Formula, Symmetry, System, measured, Theory, Remark, ω_max(Γ) [cm-1]
ordered NiSn0.75Si0.25, "Pm, #6", -, -, MACE-MPA-0 (machine-learned potential), without LO-TO splitting, 316
Al2CS, R3m, -, -, SevenNet-l3i5+D3(BJ) (machine-learned potential), without LO-TO splitting, 731
CdSe, -, sheet, -, DFT-PBEsol, without LO-TO splitting, 160
ordered In0.5Al0.5As0.5Sb0.5, "R3m, #160", -2.4% (0001) biaxial strain, -, DFT-PBE, without LO-TO splitting, 338
ordered In0.5Ga0.5S, -, free-standing 2D crystal, -, DFT-PBEsol, without LO-TO splitting, 334
ordered W0.5Mo0.5Se0.5Te1.5, "P3m1, #156", -, -, rev-vdW-DF2, without LO-TO splitting, 308
In2GaAl2P5, R3m, -, -, DFT-PBEsol, without LO-TO splitting, 450
ordered InAl0.5Ga0.5S3, "R3, #146", -, -, MACE-MPA-0 (machine-learned potential), without LO-TO splitting, 328
Sn2CGe, "P-4m2, #115", pressurized to 6 GPa, -, rev-vdW-DF2, without LO-TO splitting, 504
dhcp Al, "P63/mmc, #194", +1% (0001) biaxial strain, -, DFT-PBE, without LO-TO splitting, 312
NaLi2F3, "Immm, #71", pressurized to 1.5 GPa, -, DFT-PBEsol, without LO-TO splitting, 443
ordered Ta0.4Nb0.6N, "P-6m2, #187", -2.25% (0001) biaxial strain, -, PET-OMat-S (machine-learned potential), without LO-TO splitting, 658
ordered Sn0.2Si0.8C, "I-4m2, #119", +1.5% (001) biaxial strain, -, DFT-PBE, without LO-TO splitting, 838
ordered In0.25Ga0.25Al0.5P, "P3m1, #156", -1.5% (0001) biaxial strain, -, GFN1-xTB (tight binding), without LO-TO splitting, 399
SrHCl, P4/nmm, -, -, DFT-PBE, without LO-TO splitting, 928
B1 NaH, -, -, "highest zone-centre phonon 500.3 cm⁻¹ (powder, zone-centre TO phonon)", PET-OMat-S (machine-learned potential), without LO-TO splitting, 469
Cu2TiSnO6, "R3, #146", -, -, SevenNet-0 (machine-learned potential), without LO-TO splitting, 619
B2 ZnCu, -, -, -, DFT-PBEsol, without LO-TO splitting, 210
SnSb2Te4, -, "free-standing 2D crystal, biaxially strained in plane by +1.6%", -, DFT (LDA), without LO-TO splitting, 167
MgZnO2, R-3m, -1% uniaxial strain along [11-20], -, DFT-PBEsol, without LO-TO splitting, 618
ordered Ga0.5Al0.5N, "P3m1, #156", -, -, DFT-PBEsol, without LO-TO splitting, 698
Mg3S2Te, "P3m1, #156", -, -, DFT (LDA), without LO-TO splitting, 379
Nb2C, "P-3m1, #164", -1% (0001) biaxial strain, -, DFT-PBEsol, without LO-TO splitting, 644
Pb2SnSe3, "Immm, #71", -, -, DFT-PBE, without LO-TO splitting, 127
rock-salt MgSe, "Fm-3m, #225", -, -, DFT-r2SCAN, without LO-TO splitting, 183
B8 BaO, -, +0.5% (0001) biaxial strain, unstrained BaO (Fm-3m): highest zone-centre phonon 146 cm⁻¹ (infrared TO mode), DFT-r2SCAN, without LO-TO splitting, 429
Fe2Co3Ni3, "P-4m2, #115", -, -, MACE-MPA-0 (machine-learned potential), without LO-TO splitting, 248
NbSbO5, "Cc, #9", -, -, MACE-MPA-0 (machine-learned potential), without LO-TO splitting, 881
MgCdSTe, P3m1, +2% biaxial strain in the (0001) plane, -, PW91, without LO-TO splitting, 329
Ta4Ti2C3N3, "P-62m, #189", -, -, SevenNet-l3i5 (machine-learned potential), without LO-TO splitting, 717
AlAs, -, pressurized to 6 GPa, "AlAs (zinc blende, F-43m) at ambient pressure: highest zone-centre phonon 363 cm⁻¹ (Raman)", DFT-PBE, without LO-TO splitting, 377
CuFe5Pt2, "Cmmm, #65", -, -, MACE-MPA-0 (machine-learned potential), without LO-TO splitting, 229